DFT results

Crystal; Space group; Case; Method; Remark; Result; lab value
Pb2SSe; P4/mmm; -; SCAN; doubtful: it includes the strain energy of another functional's geometry; energy per atom referenced to the R3m structure -233.5 meV atom⁻¹; -
CuZnInSb2; Pmmm; at 3 GPa; DFT (PBE); -; "longest center-to-vertex distance in the In coordination polyhedron 3.086 angstrom; relative change in volume ΔV/V_0 -4.893 %"; -
NbTaP2; Pmm2; -; rSCAN; -; density of states within about 0.2 eV of the Fermi energy 0.097 states/eV per atom; -
Ba2SnPbO6; P4/mmm; -; MACE-MPA-0 (machine-learned potential); -; bulk modulus B_0 113 GPa; -
Hf2SrBaO6; Imm2; 20 GPa; LAK; -; theoretical lowest direct bandgap 5.004 eV; -
InSe; -; sheet; DFT (PBEsol); -; wavenumber of the lowest-lying optical phonon at the Brillouin zone centre (negative if imaginary) 36.41 cm-1; -
Cr2O3; R-3c; -1% biaxial strain in the (10-10) plane; DFT (PBEsol); -; V/N 9 A^3/atom; unstrained Cr2O3 (R-3c): volume = 9.64 Å³/atom (diffraction)
cubic Sr2Si; Fm-3m; -; BLYP+D3(BJ); -; V/N 36 A^3/atom; Sr2Si (Pnma): volume = 33.35 Å³/atom (diffraction)
GaIn3AsSb3; Cm; -; mBJ; -; effective mass of electrons 0.03 m_0; -
GaInNSb; R3m; +1.6% (0001) biaxial strain; DFT (PBEsol); doubtful; "mean Fermi velocity ⟨v_F⟩ 4.044 10⁵ m/s; strain energy per atom 3.998 meV atom⁻¹"; -
MnIr2Sr3O9; P63mc; -; PBE+U; -; maximum local spin moment 4.230 μB; -
NaLiO; P4/nmm; -1.6% (001) biaxial strain; GW (G0W0@LDA); -; theoretical lowest direct bandgap 6.103 eV; -
TiPbO2Te; P4/mmm; -; DFT (PBE); doubtful; "elastic stiffness coefficient c44 12.13 GPa; Hill-averaged Poisson ratio 0.320"; -
MnBiTe3; C2/m; -; rev-vdW-DF2; -; formation energy -0.1 eV atom⁻¹; -
RbCsCl2; P-3m1; +1% (0001) biaxial strain; DFT-LDA; -; V/N 35 A^3/atom; -
Al2NP; P3m1; under biaxial strain of +2% in the (0001) plane, other dimensions fixed; AM05; -; theoretical E_g 0.0 eV; -
niobium hemicarbide; P-3m1; +0.8% (0001) biaxial strain; MACE-MPA-0 (machine-learned potential); -; V/N 14 A^3/atom; -
Ge3C; C2/m; -2% (010) biaxial strain; r²SCAN+rVV10; -; density of states within about 0.2 eV of the Fermi energy 0.051 states/eV per atom; -
GeSi2O6; C222; +2.4% (001) biaxial strain; DFT (PBE); -; V/N 15 A^3/atom; -
BiSb5Se9; -; sheet, uniaxial strain ε_yy = +2.4%, y in-plane and ⊥ shortest lattice vector; DFT (PBEsol); doubtful; hole eff. mass (directional harmonic avg.) 0.591 m_0; -
hafnium zirconate; P-4m2; -1% (001) biaxial strain; DFT (PBE); -; theoretical E_g 4.3 eV; -
nickelous carbonate; R-3c; -; DFT-LDA; -; theoretical E_g 1.1 eV; -
MnCaLi3As3; R-3; -; DFT (PBE); -; formation energy -0.6 eV atom⁻¹; -
Na2PdO6; R-3; -; DFT (PBE); -; V/N 12 A^3/atom; -
PtTi4Si3; Pm; +1.5% axial strain in the [001] direction; DFT (PBE); -; "lattice parameter a 5.072 angstrom; b 3.667 angstrom; cell length c 6.787 angstrom; mass per unit volume 6.195 g/cc; average nearest-neighbor distance 2.507 angstrom; shortest bond length from Pt to its first coordination sphere 2.430 angstrom"; -
HgCdCe2O6; R32; +3.6% (11-20) biaxial strain; DFT (PBEsol); -; theoretical E_g 1.9 eV; -
BAlN2; P3m1; -; HSE06 hybrid DFT; -; theoretical lowest direct bandgap 5.774 eV; -
SbNbAs2I2; P-6m2; -; PBE+D3(BJ); -; V/N 28 A^3/atom; -
Sn4Mn6ScGe2; P6/mmm; -; SCAN; doubtful: it includes the strain energy of another functional's geometry; formation energy -0.2 eV atom⁻¹; -
NbTa3O10; Pmm2; +1% (001) biaxial strain; DFT (PBE); -; effective mass of electrons 0.59 m_0; -
SnPtLu; P-62m; under biaxial strain of +3% in the (0001) plane, other dimensions fixed; r2SCAN meta-GGA; -; "average nearest-neighbor distance 2.902 angstrom; shortest bond length from Lu to its first coordination sphere 3.053 angstrom; longest center-to-vertex distance in the Lu coordination polyhedron 3.339 angstrom"; -
GaInN2; Cm; -1% axial strain in the [010] direction; GLLB-SC; -; effective mass of electrons 0.10 m_0; -